crystal	space group	case	theory	result	measured
Ta2CSi	Pmc21, #26	-	PET-MAD-S 1.6 (machine-learned potential)	arithmetic mean of the Voigt and Reuss shear moduli 99.78 GPa; VRH Young's modulus 253.0 GPa; Hill-averaged Poisson ratio 0.268; polycrystalline longitudinal sound velocity 5.192 km/s; transverse wave speed c_T in a polycrystalline solid 2.924 km/s; Debye temperature from elastic constants 399.0 K	-
Mg3BeTeS3	R3m, #160	-	DFT-PBEsol	Debye temperature from elastic constants 324.2 K	-
Nb4Ta3Ti	P4/mmm, #123	-	WC	DOS within ~0.2 eV of E_F 1.622 states/eV per atom	-
VPt2Al	Fm-3m	on the lattice of VNi2Al	DFT-r2SCAN	computed band gap 0.00 eV	-
Si-III	-	uniaxial strain ∥ [001]: -1.5%	DFT-PBEsol	average volume per atom 17.8 A^3/atom	unstrained Si (Ia-3): volume 18.26 Å³/atom (diffraction)
Zn2ScSbO6	R3, #146	uniaxial strain ∥ [0001]: +2.4%	DFT-PBEsol	computed band gap 2.50 eV	-
TiHfGe4	Amm2, #38	under biaxial strain of +2.4% in the (001) plane, other dimensions fixed	DFT-r2SCAN	softest optical mode frequency at q = 0 (negative if unstable) 81.97 cm^-1	-
Ga2ScLa	P4/mmm, #123	uniaxial strain ∥ [001]: +1%	DFT-HSE06	computed band gap 0.00 eV	-
Sr2Ca2SbBiO	I4mm, #107	-	DFT-r2SCAN	lattice parameter a 4.811 Å; c-axis length 17.09 Å; density 5.056 g/cc; mean nearest-neighbour (NN) spacing 2.784 Å; shortest Sb nearest-neighbour distance 3.296 Å; maximum first-shell bond length around antimony 3.440 Å	-
BaZnAg2Ga	I4mm	-	AM05	average volume per atom 22.6 A^3/atom	-
SnSrLi2TeSe3	Cm, #8	-	DFT-r2SCAN	density 4.433 g/cc; mean nearest-neighbour (NN) spacing 2.643 Å; lattice parameter a 8.531 Å; b-axis lattice constant 9.940 Å; c-axis length 6.629 Å; conventional unit cell angle β 128.8 °	-
AlGa2PN2	Imm2, #44	-	DFT-PBEsol	transverse wave speed c_T in a polycrystalline solid 3.985 km/s; Debye temperature from elastic constants 551.7 K	-